{"formula": "tetragonal TaVS5", "sg": "I4mm", "case": "external pressure of 3 GPa", "xc": "PBEsol", "lattice parameter along the a axis [Å]": 6.243, "c lattice constant [Å]": 10.55, "crystallographic density Dx [g/cm³]": 3.167, "⟨dNN⟩ [Å]": 2.179, "smallest first-neighbour distance of tantalum [Å]": 2.212, "longest center-to-vertex distance in the Ta coordination polyhedron [Å]": 2.313}
{"formula": "tetragonal Fe4CoNi3", "sg": "I4/mmm", "case": "-1.5% axial strain in the [001] direction", "xc": "PBEsol", "V/N [Å^3/atom]": 10.7}
{"formula": "CsCl-type IrAl", "xc": "r2SCAN", "V/N [Å^3/atom]": 13.4}
{"formula": "hcp Hf", "sg": "P63/mmc", "xc": "revPBE", "density of states within about 0.2 eV of the Fermi energy [states/eV per atom]": 0.789, "mean Fermi velocity ⟨vF⟩ [10⁵ m/s]": 4.021}
{"formula": "BaCd2P2", "sg": "P-3m1", "xc": "PBE0", "calculated Eg^dir [eV]": 1.908, "experimental value": "band gap = 1.46 eV (powder, photoluminescence)"}
{"formula": "tetragonal Ag2CoSn", "sg": "P4/nmm", "case": "[001]–[110] shear strain: +2.4%", "xc": "PBEsol", "calculated band gap [eV]": 0.00}
{"formula": "trigonal ScGe2SbTe5", "sg": "P3m1", "xc": "HSE06", "calculated band gap [eV]": 0.66}
{"formula": "trigonal TiO2", "sg": "P3221", "xc": "rSCAN", "calculated band gap [eV]": 3.90, "experimental value": "TiO2 (phase not stated): band gap = 3.0 eV (298 K)"}
{"formula": "cubic LiMg2Pt", "sg": "Fm-3m", "case": "(001)-plane biaxial strain: +1%", "xc": "PBEsol", "lowest ω_opt(Γ) (< 0 if imaginary) [cm⁻¹]": 159.7}
{"formula": "Mg4GeSiO8", "sg": "P3m1", "case": "+0.8% uniaxial strain along [0001]", "xc": "GLLB-SC", "calculated band gap [eV]": 7.20}
{"formula": "WMoSi4", "sg": "C2/m", "xc": "PBE", "remark": "doubtful: it includes the strain energy of another functional's geometry", "E_form [eV atom⁻¹]": -0.40}
{"formula": "monoclinic GeSi2O6", "sg": "C2", "case": "(010)-plane biaxial strain: +2.4%", "xc": "LDA", "elastic strain energy [meV per atom]": 5.234, "mean biaxial stress (tension positive) [GPa]": 2.841}